Simulation summary

We ran DFT-PBEsol on GeV₅W₃ (Fmm2) (remark: doubtful: it includes the strain energy of another functional's geometry) and found that its formation energy is -0.04 eV per atom.

We ran HSE03 on a free-standing 2D crystal of Sc₂SnTe₄ and found that its computed band gap is 1.01 eV.

We ran revPBE+D3(BJ) on Ge3CO8 (Cmmm) and found that its hole mass (harmonic mean over directions) is 1.549 m_e.

We ran DFT-PBEsol on Co₂CrSb₂Ti (R3m) (+1.5% [112̄0] uniaxial strain) and found that its lattice constant c is 19.91 Å, its density is 7.877 g/cm³, its mean distance to the nearest neighbour is 2.468 Å, its shortest distance from Cr to its first shell of neighbours is 2.463 Å, its longest distance from Cr to its first shell of neighbours is 2.549 Å and its mean transverse strain is -0.438 %.

When CoPdPt (Imm2) is calculated with EAM (force field), the volume is 13.5 Å³ per atom.

When InAlPSb (Pm) is calculated with PET-OMAD-S+D3(BJ) (machine-learned potential), the volume is 26.1 Å³ per atom.

When InGaTe2 (I222) (-1% biaxial strain in the (100) plane) is calculated with WC, the volume is 28.9 Å³ per atom.

We ran GFN1-xTB (tight binding) on GeN₄Si₂ (P2₁/m) (under 10 GPa pressure) and found that its electron effective mass is 1.08 electron masses.

Measurements on TaRu (Pm-3m) find a volume of 16.19 Å³/atom (diffraction). We ran WC on B2 TaRu (Pm-3m) and found that its volume is 15.6 Å³ per atom.

We ran PBEsol+D3 on AlCu₂GaO₄ (P3̄m1) and found that its lowest optical phonon at the zone centre (negative if imaginary) is 52.74 cm⁻¹.

We ran DFT-PBEsol on Cu₄O₂SSe (P2) (-2.25% biaxial strain parallel to (001)) (remark: doubtful) and found that its mean in-plane stress, positive in tension is -2.471 GPa.

We ran rSCAN on B₄CoLu₂Ru₅ (Cmmm) and found that its volume is 12.5 Å³ per atom.

When GeO₄Ti (Cmmm) is calculated with DFT-PBEsol (remark: doubtful), the mean electronic relative permittivity is 5.975 and the long-wavelength refractive index (mean over directions) is 2.444.

When As₃Ga₃In₂N₂ (Imm2) (+1% [100] uniaxial strain) is calculated with r2SCAN+D3(BJ), the volume is 19.3 Å³ per atom.

When CaCdGeSe₃ (P6̄) is calculated with DFT (LDA), the density of states within about 0.2 eV of the Fermi level is 0.440 states/eV per atom.

We ran DFT (LDA) on AsNb₂O₁₀Ta (Pm) (uniaxial [010] strain of -3%, laterally clamped) (remark: doubtful: the gap is so narrow that the bands may be inverted) and found that its electron effective mass is 0.80 electron masses.